formula; space group; functional; result; measured
Sb2TeS2; Pnma; r2SCAN+rVV10; ΔH_f -0.22 eV atom⁻¹; -
Pd3Ga; #139; r²SCAN; ΔH_f -0.47 eV atom⁻¹; -
(0 0 1) TmMg7 surface; #63; RPBE; hydrogen adsorption energy calculated with the RPBE functional -0.51 eV; -
AuSb3; R-3m; r2SCAN+rVV10; V/N 25.5 Å3/atom; AuSb3 (Im-3m): volume = 28.09 Å³/atom (diffraction)
In31SbO48; #146; r2SCANh; magnetic moment 0.00 μ_B/atom; -
Sc2Zn3Ge; Pmc21; r²SCAN; compression modulus 91 GPa; -
LiMgAsO4; Pnma; r2SCAN+rVV10; magnetic moment 0.00 μ_B/atom; -
(0001) Y3C surface; #166; r2SCAN+D4; specific surface energy 0.89 J m⁻²; -
(2 3 0) ZnIn2GeN4 surface; #31; r²SCAN; specific surface energy 1.54 J m⁻²; -
Bi2AsS2; #12; r2SCAN+rVV10; V/N 25.8 Å3/atom; -
(0 2 3) Mg3RhSn surface; #63; GGA-PBEsol; specific surface energy 1.04 J m⁻²; -
K3MnV2O8; #12; r2SCAN+U; compression modulus 51 GPa; -